DFT results

Nb4Mo3Ru2 in P-3m1, (0001) surface, 8.2 Å film by MS-PBEl → work function 3.9 eV
WN2 in P6422, (11-20) surface, 9.7 Å film by DFT (LDA) (remark: doubtful: it includes the strain energy of another functional's geometry) → surface energy 2.8 J/m2
KTlCu2Cl4 in I222, (010) surface, 14.7 Å film by DFT-PBEsol → ionization energy 5.8 eV
Cs$_2$AgAuBr$_2$Cl$_4$ in Fmmm by DFT (r2SCAN) → formation energy -1.3 eV/atom
Mo2V2S5Te3 in P3m1, neutral Te vacancy (site 1 of 3), 36-atom cell by PBEsol+DMFT → largest lasting moment of a d shell in the paramagnet 0.628 μB, largest instantaneous moment of a d shell 1.910 μB
VMo$_{11}$ in Immm by DFT (r2SCAN) → density of states within about 0.4 eV of the Fermi level 0.556 states/eV per atom
Li$_5$PS$_4$Cl$_2$ in Amm2, Bi$_{\mathrm{S}}$ (4-fold site), 6.25% Bi doping by DFT (LDA) → largest spin moment on one atom 0.351 μB
ordered GaP$_{0.5}$Sb$_{0.5}$(11$\bar{2}$0) in P3m1, 4.1 Å thin film by hybrid DFT (HSE06) → theoretical smallest direct gap 2.305 eV
Zr4InSiC2 in P-6m2, (11-20) surface, 5.0 Å film by DFT (r2SCAN) → mean distance to the nearest neighbour 2.336 Å, distance between the film's outermost nuclei 3.257 Å, shortest distance between two atoms 2.143 Å
SrSiVBiO$_8$ in P3 by DFT-PBEsol (remark: doubtful) → hole mass (harmonic mean over directions) 2.212 m_e
Nb$_4$ZnAlC$_2$ in P$\bar{6}$m2, Zr$_{\mathrm{Nb}}$ (site 1 of 2), substituted fraction x = 1/16 by DFT (r2SCAN) → density of states within about 0.4 eV of the Fermi level 0.411 states/eV per atom
TiWRu$_3$Co$_3$ in P$\bar{4}$m2, V$_{\mathrm{Co}}$ (q = 0) (next to 2 Co, 6 Ru, 2 Ti and 2 W), 32-atom host supercell by DFT (r2SCAN) → mean outward shift of the defect site's first shell of neighbours 0.003 Å, largest shift of a host atom 0.050 Å
AlB2-type TaB$_2$, Ta-site vanadium, substituted fraction x = 1/8 by DFT (LDA) (remark: doubtful: it includes the strain energy of another functional's geometry) → substitution energy -0.1 eV
NbWMo$_2$ in Fm$\bar{3}$m, V$_{\mathrm{Nb}}$ (q = 0), 32-atom supercell, referenced to the pure elements by r2SCAN+SOC → formation energy 4.4 eV
Mg2CdHgTe4 in P3m1, (11-20) surface, 11.4 Å film by hybrid DFT (HSE06) → theoretical smallest direct gap 2.128 eV
LuAgTe$_2$(001) in P$\bar{4}$2$_1$m, 9.2 Å thin film by hybrid DFT (HSE06) → theoretical band gap 2.5 eV
MgIr$_2$In(110) in Fm$\bar{3}$m, 6.7 Å thin film by HISS → theoretical band gap 0.0 eV
Fe$_5$CoPt$_4$ in Pmmm by PET-OMat-S (machine-learned potential) → volume 14 Å³/atom
Fe4Si5Ge3 in C2 by optPBE-vdW → energy of mixing from FeGe2 and FeSi2 in the P42/mnm structure 14.90 meV/atom
KTlCl$_4$ in I4$_1$/a by DFT-PBEsol → volume 30 Å³/atom; vs measured: volume 30.33 Å³/atom (diffraction)
Ge$_2$Si(100) in P2$_1$, H-capped slab of thickness 11.7 Å by DFT (r2SCAN) → theoretical band gap 1.4 eV
stannite Cu2HgGeS4 in I-42m, Pd substituting for Hg, 1 in 4 by DFT (r2SCAN) → lattice constant a 5.492 Å, lattice constant c 10.38 Å, mean distance from the doped site to its 4 nearest neighbours 2.404 Å, change in volume per atom -1.600 %
W$_7$Cr$_6$(10$\bar{1}$1) in R$\bar{3}$m, 12.4 Å thin film by MACE-MPA-0 (machine-learned potential) → surface energy 3.0 J/m2
HoPtSi in Pnma by DFT-PBEsol → volume 18 Å³/atom
Li$_2$CaBr$_4$(110) in C2/m, 12.1 Å thin film by DFT (r2SCAN) → surface energy 0.3 J/m2
HfTa$_3$C$_2$ in P6$_3$/mmc, V$_{\mathrm{Ta}}$ (q = 0) (6-fold site), 48-atom host supercell by hybrid DFT (HSE06) → density of states within about 0.4 eV of the Fermi level 0.479 states/eV per atom
beta-As$_2$Te$_3$ in R$\bar{3}$m, Cu$_{\mathrm{As}}$, substituted fraction x = 1/14 by hybrid DFT (HSE06) → theoretical widest gap near the Fermi level 0.646 eV, theoretical gap between filled and empty levels 0.000 eV; vs measured: undoped As2Te3 (monoclinic, C2/m): band gap 1.0 eV (0 K)
Pb$_7$S$_6$Se in R$\bar{3}$, V$_{\mathrm{S}}$ (q = 0), 28-atom host supercell by GW (G₀W₀@r2SCAN) → theoretical widest gap near the Fermi level 0.620 eV, theoretical gap between filled and empty levels 0.620 eV
La$_4$Ag$_3$Sn(100) in I4/mmm, 10.8 Å thin film by DFT (LDA) → work function 3.3 eV
CaGe2O5 in Pbam, H substituting for O (site 1 of 4), 1 in 20 by DFT (r2SCAN) → net spin moment of the cell 1 μB, largest spin moment on one atom 0.279 μB
Cd$_4$ZnSTe$_4$ in Imm2 by DFT (r2SCAN) → hole mass (harmonic mean over directions) 0.249 m_e
Fe$_4$NiAl$_5$ in P4/mmm by DFT (r2SCAN) (remark: doubtful: the cell isn't fully relaxed) → density of states within about 0.4 eV of the Fermi level 0.769 states/eV per atom, spin polarisation near the Fermi level -45.57 %, largest spin moment on one atom 1.896 μB